First-principles data

Crystal & Symmetry & Case & Method & Remark & Computed band gap [eV] & experimental value \\
\hline
trippkeite (copper(II) metaarsenite) & - & - & r2SCAN0 & - & 4.86 & - \\
Ba4Ge3S9Cl2 & P63 & - & r2SCAN0 & - & 4.88 & band gap = 2.91 eV (hexagonal) \\
Nowotny–Juza lithium zinc nitride & - & - & B3LYP & - & 2.14 & band gap = 1.98 eV (photoacoustic spectroscopy) \\
ThSi2-type BaGe2 & I41/amd & - & B3LYP & - & 0.00 & BaGe2 (orthorhombic, Pnma): band gap = 1.0 eV \\
inverse spinel cobalt gallate & Imma, #74 & DFT+U geometry obtained with the r2SCAN functional & G0W0@HSE06 & - & 3.35 & CoGa2O4 (spinel, Fd-3m): optical gap = 3.55 eV (single crystal, ellipsometry) \\
CdI2-type magnesium iodide & P-3m1, #164 & - & HSE06, corrected for spin-orbit coupling & - & 4.23 & - \\
monoclinic copper(II) fluoride & - & - & HSEsol & - & 4.54 & - \\
NaSmP2S6 & P2_1/c, #14 & single point on the r2SCAN geometry & CAM-B3LYP & 4f levels left out & 6.70 & - \\